Computed values

| crystal | space group | system | method | remark | result | expt. |
|---|---|---|---|---|---|---|
| InAl3Sb4 | P3m1 | +3% biaxial strain in the (11-20) plane | LDA | without LO-TO splitting | highest zone-center phonon 310 cm⁻¹ | - |
| BiCuK3MgO6 | C2, monoclinic | - | r2SCAN | - | formation energy -1.5 eV per atom | - |
| Ti2AlN | P63/mmc | +0.5% biaxial strain in the (0001) plane | CHGNet 0.3.0 (machine-learned potential) | - | energy relative to the unstrained cell 0.390 meV/atom; mean in-plane stress, positive in tension 0.827 GPa | - |
| CuRuTa2 | Cmmm, orthorhombic | - | r2SCAN | - | density of states within about 0.2 eV of the Fermi level 0.636 states/eV per atom; mean Fermi velocity 5.047 10⁵ m/s; Drude plasma energy (mean over directions) 5.760 eV; resistivity times mean free path, ρλ (mean over directions) 8.739 10⁻¹⁶ Ω m² | - |
| Mg2PN3 | Cmc21 | +1% uniaxial strain along [001] | r2SCAN+D3(BJ) | - | volume 11 Å³ per atom | unstrained Mg2PN3 (Cmc21): volume 10.87 Å³/atom (diffraction) |
| AsKLi2 | R3m, rhombohedral | - | SCAN | - | electron effective mass 0.22 electron masses | - |
| ClI3RbSTa | P1, triclinic | - | DD-RSH-CAM | - | computed band gap 2.9 eV | - |
| ZrCoAl5 | P4/mmm | - | r2SCAN+rVV10 | - | density of states within about 0.2 eV of the Fermi level 0.299 states/eV per atom | - |
| indium tantalate (InTaO4) | Cmmm, orthorhombic | ε_[100] = +2%, uniaxial | LDA | - | volume 12 Å³ per atom | unstrained InTaO4 (P2/c): volume 11.98 Å³/atom (diffraction) |
| CsRbK2Au2P2 | Pm | - | MS2 | - | volume 30 Å³ per atom | - |
| Hg6MgTe7 | R3m, rhombohedral | ε_[0001] = +0.8%, uniaxial | r2SCAN | - | lowest optical phonon at the zone centre (negative if imaginary) 13.11 cm⁻¹ | - |
| Sc2PbSnO6 | R3 | +3% biaxial strain in the (0001) plane | r2SCAN | without LO-TO splitting | highest zone-center phonon 625 cm⁻¹ | - |